First-principles data

According to PET-OMat-S (machine-learned potential), trigonal PbAs2O6 (space group #162) has a volume of 13.3 Å³ per atom.
According to PBEsol, a 2D slab of Ti2SSe3 has a density of states within about 0.2 eV of the Fermi level of 0.254 states/eV per atom.
According to LDA (VWN), PtFe5 (space group Cmmm) has a density of states within about 0.2 eV of the Fermi level of 0.721 states/eV per atom, a spin polarisation near the Fermi level of -38.45 % and a largest spin moment on one atom of 2.762 μB.
According to optB86b-vdW, LiCrO2 (space group C2/m) has a largest spin moment on one atom of 2.685 μB. In experiments on LiCrO2 (R-3m), the ordered moment is 2.68 μB (for Cr, give or take 0.13).